DFT results

Within PET-MAD-S 1.6 (machine-learned potential), the yttrium gallium aluminum nitride YGa$_{2}$AlN$_{4}$ (No. 119) is found to have a volume of 10.7 Å³/atom.

Within GFN1-xTB (tight binding), Ti6CN5 (P2/m) (+3% uniaxial strain along [010]) is found to have an energy relative to the unstrained cell of 7.419 meV/atom and a uniaxial stress, positive in tension of 7.624 GPa.

Within r2SCAN+rVV10, WMoTe4 (P-6m2) (remark: without LO-TO splitting) is found to have a highest zone-center phonon frequency of 291 cm-1.

Within PBE, mercury(I) oxide (No. 224) is found to have a density of 9.369 g/cm³, a mean distance to the nearest neighbour of 2.290 Å, a lattice constant a of 5.288 Å and a mean distance from the Hg site to its 2 nearest neighbours of 2.290 Å.

Within r²SCAN, W4HfSi7 (Amm2) (at 4 GPa) is found to have a volume of 14.1 Å³/atom.

the tantalum molybdenum sulfide TaMo$_{3}$S$_{8}$ (No. 187) (under uniaxial strain of +3% in the [0001] direction) was studied in PBE+D3(BJ), where its density of states within about 0.4 eV of the Fermi level equals 0.173 states/eV per atom, its energy relative to the unstrained cell equals 2.644 meV/atom and its uniaxial stress, positive in tension equals 1.476 GPa.

the indium scandium oxide InSc$_{3}$O$_{6}$ (No. 8) was studied in MACE-MPA-0 (machine-learned potential), where its volume equals 12.7 Å³/atom.

Within revPBE, TiCu intermetallic (No. 187) is found to have a density of states within about 0.2 eV of the Fermi level of 1.173 states/eV per atom and a mean Fermi velocity of 2.738 10⁵ m/s.

In experiments on CdS (F-43m), the highest zone-centre phonon is 246 cm⁻¹ (film, 4.1 nm, 100 K, in situ resonant Raman). Within PBE, wurtzite CdS (P63mc) (-2.4% biaxial strain in the (0001) plane, other dimensions held) (remark: without LO-TO splitting) is found to have a highest zone-center phonon frequency of 301 cm-1.

the indium gallium aluminum phosphide In$_{4}$GaAlP$_{6}$ (No. 8) was studied in rVV10, where its mean electron effective mass equals 0.09 m_e.

HgZnSSe (P3m1) (+1.6% biaxial strain in the (0001) plane) was studied in r²SCAN (remark: without LO-TO splitting), where its highest zone-center phonon frequency equals 308 cm-1.

Within PBEsol, TiZrN$_{2}$O (No. 8) (at p = 20 GPa) is found to have a volume of 10.1 Å³/atom.

As measured, LiI (Fm-3m) has an optical gap of 5.94 eV (lowest exciton peak). Within r²SCAN, lithium iodide (No. 225) is found to have a calculated smallest direct gap of 5.114 eV.

In experiments on NbTe2 (C2/m), the volume is 26.20 Å³/atom (diffraction). Within LDA, 1T-niobium ditelluride (No. 164) is found to have a volume of 24.8 Å³/atom.

As measured, Bi2S3 (Pnma) has a volume of 25.36 Å³/atom (diffraction). Within PBE+D3(BJ), Bi2S3 (R-3m) is found to have a volume of 25.4 Å³/atom.

Within PBE, Ge$_{3}$Sn (No. 115) is found to have a lattice constant a of 4.232 Å, a lattice constant c of 6.003 Å, a density of 5.200 g/cm³, a mean distance to the nearest neighbour of 2.565 Å, a shortest distance from Ge to its first shell of neighbours of 2.535 Å and a longest distance from Ge to its first shell of neighbours of 2.655 Å.

Within revPBE, the indium vanadium oxide InVO$_{3}$ (No. 161) (under uniaxial strain of -3.6% in the [0001] direction) is found to have a net magnetic moment of 0.39 μB/atom.

Within r²SCAN, fluorite-type platinum dialuminide (No. 225) is found to have a density of states within about 0.2 eV of the Fermi level of 0.373 states/eV per atom, a mean Fermi velocity of 10.42 10⁵ m/s, a shear modulus (Hill average) of 44.60 GPa, a Young's modulus (Hill average) of 121.1 GPa, an elastic constant C11 of 191.5 GPa and an elastic constant C12 of 117.2 GPa.

Ti3Mo3Al2C4 (P3m1) was studied in PBE (remark: doubtful: it includes the strain energy of another functional's geometry), where its formation energy equals -0.51 eV/atom.

In the lab, KMnPO4 (P-1) shows a = 5.481, b = 8.627, c = 8.886 Å (single crystal, 295 K, single-crystal X-ray diffraction, on the paper's own axes). KMnPO4 (P-1) was studied in PBE+U, where its lattice constant a equals 5.572 Å, its lattice constant b equals 8.766 Å and its lattice constant c equals 9.110 Å.

Within PBE, hexagonal SmMn6Ge4Si2 (P6/mmm) is found to have a lattice constant a of 5.151 Å and a lattice constant c of 8.144 Å.

Within PBE, GeSiO$_{4}$ (No. 5) (-1.6% equibiaxial strain in (001)) is found to have a calculated smallest direct gap of 4.142 eV.

When InN (P63mc) is measured, the volume is 15.39 Å³/atom (diffraction). wurtzite indium nitride was studied in PBE, where its volume equals 16.1 Å³/atom.

Within PBE0, Al$_{2}$Ga$_{3}$AsSb$_{4}$ (No. 44) is found to have a calculated band gap of 1.64 eV.